DFT results

compound & symmetry & case & theory & remark & result & expt. \\
\hline
Al2Pt & P-3m1, #164 & - & PBEsol & doubtful & avg. Fermi velocity vF 7.276 10⁵ m/s & - \\
BaAs2 & P6/mmm, #191 & - & PBEsol & doubtful & avg. Fermi velocity vF 4.326 10⁵ m/s & - \\
Mo2RhPt & Pmm2 & +0.8% biaxial strain in the (100) plane & RPBE & doubtful & avg. Fermi velocity vF 4.115 10⁵ m/s & - \\
AlCuO2 & P3m1, #156 & - & LAK & - & avg. Fermi velocity vF 1.142 10⁵ m/s & - \\
PbSnSbBi & R3m, #160 & at p = 1.5 GPa & PBE & doubtful & avg. Fermi velocity vF 8.549 10⁵ m/s & - \\
L12 Cu3Pt & - & - & PW91 & doubtful & avg. Fermi velocity vF 5.915 10⁵ m/s & - \\
Sb & Pm-3m, #221 & - & r²SCAN+D3(BJ) & - & avg. Fermi velocity vF 16.74 10⁵ m/s & - \\
L12 AgPt3 & Pm-3m, #221 & - & PW91 & doubtful & avg. Fermi velocity vF 3.773 10⁵ m/s & - \\
alpha-NiS & P63/mmc, #194 & under uniaxial strain of -1% in the [1-100] direction & LDA & doubtful & avg. Fermi velocity vF 3.560 10⁵ m/s & - \\
InTe & Fm-3m & - & PBEsol+SOC & doubtful & avg. Fermi velocity vF 9.182 10⁵ m/s & - \\
Co3Ir & Pm-3m, #221 & using the TiCo3 cell parameters & PBEsol & - & avg. Fermi velocity vF 2.986 10⁵ m/s; largest local magnetic moment (spin contribution) 1.202 μB & - \\
GaAuSe2 & P3m1, #156 & - & LDA & doubtful & avg. Fermi velocity vF 3.215 10⁵ m/s & - \\
EuO & Fm-3m & +0.5% uniaxial strain along [111] & PBE & - & avg. Fermi velocity vF 1.358 10⁵ m/s; largest local magnetic moment (spin contribution) 6.573 μB; energy difference ΔE with respect to the unstrained lattice 0.096 meV per atom; uniaxial normal stress (compression negative) 0.706 GPa & unstrained EuO (rock salt, Fm-3m): ordered moment 6.9 μB (for Eu) \\
L12 Pt3Ti & - & under biaxial strain of +1% in the (110) plane, other dimensions fixed & WC & - & avg. Fermi velocity vF 2.728 10⁵ m/s & - \\
CoRh & P-6m2, #187 & - & PBEsol & - & avg. Fermi velocity vF 3.363 10⁵ m/s; largest local magnetic moment (spin contribution) 1.835 μB & - \\
rock salt TaN & - & - & r²SCAN & - & avg. Fermi velocity vF 10.49 10⁵ m/s & - \\
MoWN2 & P3m1, #156 & - & rVV10 & doubtful & avg. Fermi velocity vF 3.412 10⁵ m/s & - \\
omega-Nb & - & - & r²SCAN & - & avg. Fermi velocity vF 4.925 10⁵ m/s & - \\
bcc Ag & - & - & PBE & - & avg. Fermi velocity vF 13.63 10⁵ m/s; elastic constant C11 82.10 GPa; elastic constant C12 90.76 GPa; elastic constant C44 52.56 GPa & - \\
AgIrMoNb & Pmm2, #25 & - & rSCAN & doubtful & avg. Fermi velocity vF 3.900 10⁵ m/s & - \\
full-Heusler SnCo2Ti & - & under uniaxial strain of -1% in the [110] direction & PBEsol & - & avg. Fermi velocity vF 2.670 10⁵ m/s; largest local magnetic moment (spin contribution) 1.006 μB; energy difference ΔE with respect to the unstrained lattice 1.065 meV per atom; uniaxial normal stress (compression negative) -2.281 GPa & unstrained SnCo2Ti (Fm-3m): ordered moment 1.03 μB (for Co, Moment per Co) \\
NaGaOTe & R3m & at 2 GPa & LDA & doubtful & avg. Fermi velocity vF 4.422 10⁵ m/s & - \\
Co2Th & P6/mmm, #191 & - & r²SCAN & - & avg. Fermi velocity vF 1.461 10⁵ m/s & - \\
MoZrN2 & P-6m2, #187 & (10-10) biaxial strain, ε = -2% & PBE & doubtful & avg. Fermi velocity vF 2.604 10⁵ m/s & - \\